Calculated properties

BiCu2Te2 (P63/mmc) | r²SCAN+rVV10 | mean Bader basin volume (Bi): 24.0 Å³ | mean Bader basin volume (Cu): 14.5 Å³ | mean Bader basin volume (Te): 33.1 Å³
Sc6AsP3S2 (C2/m) | DFT-r2SCAN | interband ε2 (0.5 eV): 2.8 | interband ε2 (0.75 eV): 0.86 | interband ε2 (1 eV): 1.4 | interband ε2 (1.25 eV): 3.1 | interband ε2 (1.5 eV): 4.9 | interband ε2 (2 eV): 6.8
SrPdPt2Si2 (P-3m1) | DFT-r2SCAN | width of hyperbolic range: 1.89 eV | mean interband ε2 from 800 to 2500 nm: 24
LaSnOS2 (P4/nmm) | DFT-r2SCAN | electrons per atom (filled shells, Sn 5p): 1.4 | band centre from the Fermi level (filled shells, Sn 5p): -3.59 eV | electrons per atom (filled shells, O 2p): 4.6 | band centre from the Fermi level (filled shells, O 2p): -2.40 eV | electrons per atom (filled shells, S 3p): 4.6 | band centre from the Fermi level (filled shells, S 3p): -2.59 eV
InS (indium monosulfide) (R-3m) | DFT-r2SCAN | volume: 23.8 Å³/atom [expt.: InS (Pnnm): volume = 23.29 Å³/atom (diffraction)]
Ti3Ni2Cu3 (P-62m) | DFT-r2SCAN | resistivity times mean free path along worst axis: 32.8 ×10⁻¹⁶ Ω m²
Cs2AgP2O7 (Cc) | DFT-r2SCAN | nearest neighbours (P–O): 1.50 Å | nearest neighbours (Ag–O): 2.11 Å | nearest neighbours (Cs–O): 3.01 Å
LaNiIrGa2 (P4/nmm) | DFT-r2SCAN | interband ε2 (3 eV): 11 | interband ε2 (5 eV): 7.3
cubic rubidium hexafluorotitanate (Fm-3m) | DFT-r2SCAN | elastic constant (C11): 29.2 GPa | elastic constant (C12): 14.5 GPa | elastic constant (C44): 8.5 GPa
TiFe4Rh (F-43m) | DFT-r2SCAN | site moments (Ti): -0.91 μB | site moments (Fe): 2.73 μB | site moments (Rh): 0.95 μB
GdIrBr6 (C2) | r²SCAN+rVV10 | hole mass (at 3° from c): 1.4 m_e | hole mass (at 3° from the normal to the bc plane): 1.8 m_e | hole mass (along b): 14 m_e
CsTlV2O6 (C2/c) | DFT-r2SCAN | formation energy: -2.33 eV/atom
C5H11NO2 (Pnma) | r²SCAN+rVV10 | formation energy: -0.34 eV/atom
Sr2AgAu4Ge3 (P-4m2) | DFT-r2SCAN | states at the Fermi level per eV per atom of its element (Sr 4d): 0.33 | states at the Fermi level per eV per atom of its element (Ag 4d): 0.044 | states at the Fermi level per eV per atom of its element (Au 5d): 0.11 | states at the Fermi level per eV per atom of its element (Ge 4s): 0.047 | states at the Fermi level per eV per atom of its element (Ge 4p): 0.52
LaFeAl11 (C2/m) | DFT-r2SCAN | largest spin moment within a sphere: 1.89 μB
Sc2InAlC (P4/mmm) | DFT-r2SCAN | quadrupole coupling size (In): 80.8 MHz | highest NQR line (In): 13.5 MHz | field gradient Vzz (Al): -4.99 ×10²¹ V/m² | field gradient's asymmetry (Al): 0.00 | quadrupole coupling size (Al): 17.7 MHz | highest NQR line (Al): 5.30 MHz
CaHf2N3 (Immm) | DFT-r2SCAN | interband ε2 (0.5 eV): 4.7 | interband ε2 (0.75 eV): 6.4 | interband ε2 (1 eV): 6.1 | interband ε2 (1.25 eV): 6.0 | interband ε2 (1.5 eV): 6.6 | interband ε2 (2 eV): 4.2
BiGaO2S (P4mm) | DFT-r2SCAN | volume: 16.1 Å³/atom
AlH3 (R-3c) | DFT-r2SCAN | hole mass (in the ab plane): 3.1 m_e | hole mass (along c): 1.6 m_e
ZrFe4Si2 (Pnnm) | DFT-r2SCAN | elastic constant (C44): 68.5 GPa | elastic constant (C55): 124 GPa | elastic constant (C66): 82.1 GPa
Mn2RhGe (F-43m) | DFT-r2SCAN | colour CIELAB (L*): 72 | colour CIELAB (a*): -1 | colour CIELAB (b*): 0.00 | colour CIELAB (C*): 1
Rb2Y2NpO6 (C2/m) | r²SCAN+U | mean Bader basin volume (Rb): 26.0 Å³ | mean Bader basin volume (Y): 13.0 Å³ | mean Bader basin volume (Np): 17.2 Å³ | mean Bader basin volume (O): 17.5 Å³
SrPd9Ga2 (I41/amd) | DFT-r2SCAN | states at the Fermi level: 0.41 per eV per atom
TlCaBr3 (thallium calcium bromide) (Cmcm) | r²SCAN+rVV10 | mean Bader basin volume (Tl): 30.8 Å³ | mean Bader basin volume (Ca): 13.6 Å³ | mean Bader basin volume (Br): 38.1 Å³